Compound & Symmetry & Case & Functional & Remark & Result & experiment \\
\hline
chalcopyrite silver selenogallate & I-42d & - & MACE-MPA-0 (machine-learned potential) & - & bulk elastic modulus 46 GPa & bulk modulus 65 GPa (chalcopyrite) \\
PtCu2 & Fm-3m & on the lattice of PtAl2 & WC & doubtful & DOS near E$_F$ (about ±0.2 eV) 0.456 states/eV per atom & - \\
TiNbN$_2$ & P-6m2 & +1% strain applied along the [0001] axis & r²SCAN & - & DOS near E$_F$ (about ±0.2 eV) 0.444 states/eV per atom; average electron speed at the Fermi level 3.689 10⁵ m/s & - \\
ZrBeSi & P63/mmc & +0.75% biaxial strain in the (10-10) plane & CHGNet 0.3.0 (machine-learned potential) & - & V/N 14.9 Å³ per atom & - \\
Al$_4$InN$_5$ & R-3m & - & MACE-MPA-0 (machine-learned potential) & - & bulk elastic modulus 225 GPa & - \\
SnCdO$_2$ & P4mm & - & PBE+D3(BJ) & - & theoretical minimum direct band gap 1.093 eV & - \\
Pb$_2$BiNbO$_6$ & P4/mmm & - & WC & - & V/N 15.3 Å³ per atom & - \\
Mo4S5Se3 & P3m1 & - & LDA & - & theoretical band gap 0.48 eV & - \\
CdGa$_2$GeN$_4$ & I-4 & - & PBEsol & - & CBM effective mass 0.12 m₀ & - \\
MgHgS$_2$ & R3m & -2.4% isotropic strain within the (0001) plane & PBEsol & - & energy relative to the unstrained structure 8.494 meV/atom; mean in-plane stress σ$_∥$ (positive = tensile) -2.361 GPa & - \\
Sn$_4$S$_7$Se & P3m1 & +1.5% strain applied along the [0001] axis & r2SCAN+D3(BJ) & - & hole effective mass (harmonic mean over directions) 0.552 m₀ & - \\
10H-zinc monosulfide & - & +3% isotropic strain within the (10-10) plane & SevenNet-0 (machine-learned potential) & - & V/N 21.0 Å³ per atom & unstrained ZnS (10-layer polytype, P63mc): volume 19.76 Å³/atom (diffraction) \\